Computed values

| Compound | Space group | System | experiment | Functional | Remark | Result |
|---|---|---|---|---|---|---|
| MgCdZn₂O₄ | C2, monoclinic | C2 ordering | - | r²SCAN | - | volume 13.4 Å³/atom |
| ordered Mg₀.₇₅Zn₀.₂₅O | R3̄m, rhombohedral | uniaxial strain ε = -0.5% along [112̄0] | - | PBE+D3(BJ) | - | energy relative to the unstrained cell 0.241 meV/atom; uniaxial stress, positive in tension -1.433 GPa |
| ZnGe4S5 | I4/mmm | at 2 GPa | - | GGA-PBEsol | - | change in volume -2.869 % |
| Li2IrZn | F-43m | - | - | GGA-PBEsol | - | bulk modulus 95 GPa |
| cubic perovskite CsCdF₃ | Pm3̄m, cubic | +3% isotropic strain within the (111) plane | - | GGA-PBE | - | lowest optical phonon at the zone centre (negative if imaginary) 59.90 cm⁻¹; mean electronic relative permittivity 2.595; long-wavelength refractive index (mean over directions) 1.611; birefringence (extraordinary less ordinary index) -0.005 |
| AsI₃ | R3̄, rhombohedral | pressurized to 1 GPa | - | r²SCAN | - | hole mass (harmonic mean over directions) 0.902 m_e |
| CdZn₂S₃ | P3m1, trigonal | - | - | LDA | - | shear modulus (Hill average) 28.44 GPa; Young's modulus (Hill average) 75.94 GPa; elastic constant C11 118.2 GPa; elastic constant C12 54.34 GPa; elastic constant C13 51.27 GPa |
| CuIn₂O₄ | Fd3̄m, cubic | - | - | GGA-PBEsol | - | density of states within about 0.4 eV of the Fermi level 0.488 states/eV per atom; spin polarisation near the Fermi level -74.09 %; largest spin moment on one atom 0.594 μB |
| ordered PbS₀.₅Se₀.₅ | R3̄m, rhombohedral | pressurized to 3 GPa | - | LAK | - | volume 28.1 Å³/atom |
| InAlO₃ | R3c, rhombohedral | -1% isotropic strain within the (0001) plane | - | GGA-PBEsol | - | hole mass (harmonic mean over directions) 2.289 m_e; energy relative to the unstrained cell 3.214 meV/atom; mean in-plane stress, positive in tension -4.784 GPa |
| Mg2Sn2Se3S | I4/mmm | at 1 GPa | - | LDA | - | volume 22.1 Å³/atom |
| Ca3Ag3As2P | P-6 | - | - | GGA-PBEsol | - | energy relative to the P-62m order -4.957 meV/atom |
| ScB3N4 | Imm2 | at 3 GPa | - | GFN1-xTB (tight binding) | doubtful: it relaxed to a cell whose proportions differ from the given one's by over 8% | volume 8.3 Å³/atom |
| MgPb₄S₃Se₂ | Cm, monoclinic | - | - | PBE0@PBE | - | theoretical smallest direct gap 2.121 eV |
| Pt₂GaAl₂ | P3m1, trigonal | - | - | MACE-MPA-0 (machine-learned potential) | without LO-TO splitting | top optical phonon 309 cm-1 |
| InGa₂AlSb₄ | Cm, monoclinic | - | - | GGA-PBE | - | lowest optical phonon at the zone centre (negative if imaginary) 17.71 cm⁻¹ |
| GaY₂BAs₄ | Pm, monoclinic | - | - | PET-MAD-S 1.6 (machine-learned potential) | without LO-TO splitting | top optical phonon 617 cm-1 |
| Ag₂FCl | P4/mmm, tetragonal | - | - | MS2 | - | mean electron mass 0.34 m_e |
| CaFe4Al8 | Fmm2 | - | - | GGA-PBE | - | volume 14.7 Å³/atom |
| NaSi₂N₃ | Cmc2₁, orthorhombic | - | volume = 10.59 Å³/atom (293 K, diffraction) | GGA-PBEsol | - | volume 10.6 Å³/atom |
| Pt₃Pd₂Ni₃Si₄ | Pm, monoclinic | uniaxial strain ε = +0.5% along [001] | - | MACE-MPA-0 (machine-learned potential) | - | volume 13.5 Å³/atom |
| wurtzite AlN | - | - | volume = 10.43 Å³/atom (diffraction) | PET-OMat-S (machine-learned potential) | - | volume 10.6 Å³/atom |
| zinc-blende GaN | F4̄3m, cubic | +1.5% isotropic strain within the (001) plane | unstrained GaN (P63mc): volume = 11.52 Å³/atom (diffraction) | Tersoff (force field) | - | volume 11.5 Å³/atom |
| VN | P6₃mc, hexagonal | using the AlN cell parameters | - | WC | - | density of states within about 0.2 eV of the Fermi level 0.818 states/eV per atom; mean Fermi velocity 3.174 10⁵ m/s |
| Si₃C | P4̄m2, tetragonal | +3.6% isotropic strain within the (001) plane | - | r2SCAN+D3(BJ) | - | density of states within about 0.2 eV of the Fermi level 0.050 states/eV per atom |
| K₄MnZn₃F₁₂ | R3̄m, rhombohedral | - | - | PBE+U | - | energy of formation -2.86 eV/atom |
| Pb₂ZrSnO₆ | Amm2, orthorhombic | - | - | MS2 | doubtful: it includes the strain energy of another functional's geometry | energy of formation -2.13 eV/atom |
| In₂Ga₂Al₃P₇ | I4̄m2, tetragonal | - | - | r²SCAN | doubtful | mean electron mass 0.35 m_e |
| 3C-SiC | F4̄3m, cubic | - | - | RPBE | - | energy relative to the Cm structure -739.5 meV/atom |
| SiO₂ | C2/c, monoclinic | uniaxial strain ε = -0.75% along [100] | SiO2 (amorphous): electron mass = 0.5 m_e (film, tunnelling effective mass, thermally grown thin oxide, Fowler-Nordheim tunnelling) | r²SCAN | - | mean electron mass 0.54 m_e |
| MnFePtPd | Pmmm, orthorhombic | - | - | GGA-PBEsol | not the ground state | net moment 1.87 μB/atom |
| W₃Mo₃Co₇ | R3m, rhombohedral | uniaxial strain ε = +2% along [0001] | - | PET-OMat-S (machine-learned potential) | - | energy relative to the unstrained cell 5.954 meV/atom; uniaxial stress, positive in tension 7.340 GPa |